First-principles data

KMgAgSe2 (space group C2/m), Ca substituting for Mg, 1 in 6 | DD-r2SCANH | theoretical maximum bandgap in the neighbourhood of the Fermi energy: 3.521 eV | theoretical gap between the highest occupied and lowest unoccupied levels: 3.521 eV
AuKC2 (space group P4/mmm), neutral Au self-interstitial, 32-atom cell | rMS-RPBEl | theoretical maximum bandgap in the neighbourhood of the Fermi energy: 1.400 eV | theoretical gap between the highest occupied and lowest unoccupied levels: 0.000 eV
InZnMoF6 (space group P312), neutral Mo self-interstitial, 27-atom cell | HSE06 (remark: doubtful: the run may have ended in a false, metastable or unconverged electronic or spin state) | theoretical maximum bandgap in the neighbourhood of the Fermi energy: 2.217 eV | theoretical gap between the highest occupied and lowest unoccupied levels: 2.217 eV | total spin moment per cell: 11 μ_B | maximum local spin moment: 2.613 μ_B
wurtzite-derived Mg2PN3, substitutional In impurity at the Mg site, 1 in 16 | r2SCAN | theoretical maximum bandgap in the neighbourhood of the Fermi energy: 2.438 eV | theoretical gap between the highest occupied and lowest unoccupied levels: 0.391 eV; vs experimental value: undoped Mg2PN3 (Cmc21): band gap 5.0 eV (powder, diffuse reflectance)
MgTe2 (space group Pnnm) | r2SCAN | theoretical maximum bandgap in the neighbourhood of the Fermi energy: 1.047 eV | theoretical gap between the highest occupied and lowest unoccupied levels: 1.047 eV
CdZnTe2 (space group P-4m2), neutral O interstitial, 32-atom cell | r2SCANh | theoretical maximum bandgap in the neighbourhood of the Fermi energy: 1.941 eV | theoretical gap between the highest occupied and lowest unoccupied levels: 1.941 eV
Cd3Mg3Se2Te4 (space group P3m1), substitutional Na impurity at the Mg site (site 2 of 3), 1 in 9 | AK13 | theoretical maximum bandgap in the neighbourhood of the Fermi energy: 2.383 eV | theoretical gap between the highest occupied and lowest unoccupied levels: 0.000 eV
Ga2BaB2O7 (space group Cmcm) | DSH | theoretical maximum bandgap in the neighbourhood of the Fermi energy: 8.055 eV | theoretical gap between the highest occupied and lowest unoccupied levels: 8.055 eV